Computed values

1. layered perovskite distrontium ruthenate: vdW-DF-C09 net spin moment 0.00 μ_B/atom
2. tetragonal LaMn₄Al₈ (I4/mmm, no. 139), -2.25% biaxial strain in the (001) plane: DFT (LDA) net spin moment 0.68 μ_B/atom
3. trigonal Ta₅Cr₃Al₂C₆ (P3m1, no. 156), +3% biaxial strain in the (0001) plane, other dimensions held: DFT-PBE (remark: doubtful) net spin moment 0.34 μ_B/atom
4. monoclinic Co₅Pd (Cm, no. 8), spins ferromagnetic: DFT (LDA) net spin moment 1.39 μ_B/atom
5. orthorhombic Sc₃CoGeSi (Pnma, no. 62): DFT-PBE net spin moment 0.00 μ_B/atom
6. cubic ErNi₄Ag (F-43m, no. 216): DFT-PBE (remark: doubtful) net spin moment 0.65 μ_B/atom
7. tetragonal Pb₂RuTaO₆ (P4/mmm, no. 123): DFT-PBEsol net spin moment 0.09 μ_B/atom
8. hexagonal MoVS₄ (P-6m2, no. 187), at 1 GPa: vdW-DF-cx net spin moment 0.12 μ_B/atom
9. Ti2MnFe (P4/mmm), +2.25% biaxial strain in the (001) plane, other dimensions held: DFT (LDA) net spin moment 0.14 μ_B/atom
10. Rb2Sb2Ni2O7 (P-3m1): PBE+U net spin moment 0.00 μ_B/atom
11. tetragonal Zr₂CrB₂ (P4/mbm, no. 127), +3% biaxial strain in the (001) plane: DFT-r2SCAN (remark: not the ground state) net spin moment 0.34 μ_B/atom
12. trigonal ZnMnSeS (P3m1, no. 156), +1.6% biaxial strain in the (0001) plane, other dimensions held: DFT-PBE net spin moment 1.25 μ_B/atom
13. rhombohedral Ba₃IrMn₂O₉ (R3m, no. 160): RPBE net spin moment 0.06 μ_B/atom
14. monoclinic SnPt₂ReS₈ (Cm, no. 8): DFT (LDA) net spin moment 0.04 μ_B/atom
15. Hf2TaTiO8 (Pmm2): DFT-PBEsol net spin moment 0.06 μ_B/atom
16. orthorhombic FeCoPdRu (Pmmm, no. 47): DFT-PBEsol net spin moment 0.99 μ_B/atom
17. hexagonal Co₂Te₃O₉ (P6₃/m, no. 176): PBE+U net spin moment 0.00 μ_B/atom
18. monoclinic IrV₃O₈ (C2/m, no. 12): DFT-PBEsol net spin moment 0.13 μ_B/atom
19. cubic perovskite SrCoO3 (Pm-3m): PBE+U net spin moment 0.65 μ_B/atom [observed: saturation moment per atom 0.5 μB (cubic perovskite)]
20. orthorhombic Fe₈Co₅Pd₃ (Cmm2, no. 35), -1.5% biaxial strain in the (001) plane: DFT-PBE net spin moment 1.98 μ_B/atom
21. trigonal WVS₃Te (P3m1, no. 156): DFT (LDA) net spin moment 0.00 μ_B/atom
22. monoclinic Sr₆MnNb₂O₁₂ (C2/m, no. 12): DFT-r2SCAN net spin moment 0.24 μ_B/atom
23. tetragonal Cu₂CoSiS₄ (I-42m, no. 121), at 5 GPa: DFT-HSE06 net spin moment 0.00 μ_B/atom
24. rhombohedral RuCoNi₂ (R-3m, no. 166): PBE+D2 net spin moment 0.67 μ_B/atom